Simulation summary

formula, symmetry, theory, mean atomic volume [Å3/atom], measured
InRhBa, Pnma, r2SCAN meta-GGA, 25.8, -
KLi3GeS4, P-1, r2SCAN meta-GGA, 21.4, -
RbHgFe2Br8, P-1, r2SCAN+U+rVV10, 33.4, -
Ga5Co2Ti4, P2/m, r2SCAN meta-GGA, 14.8, -
ZrCu2TeSeS, C2/m, r2SCAN meta-GGA, 21.6, -
Fe6OF11, Amm2, r2SCAN+U, 12.0, -
MgNiGe2O6, C2/c, r2SCAN+U, 10.8, -
Li3B5O10H2, P41212, r2SCAN meta-GGA, 8.4, volume = 8.54 Å³/atom (diffraction)
InCoLa3, P1, r2SCAN meta-GGA, 28.9, -
MnK3H5, I4/mcm, r2SCAN meta-GGA, 18.3, -
PuCr2Li3S6, C2/m, r2SCAN meta-GGA, 17.6, -
Ga2PtNiTi2, P-6m2, r2SCAN meta-GGA, 14.5, -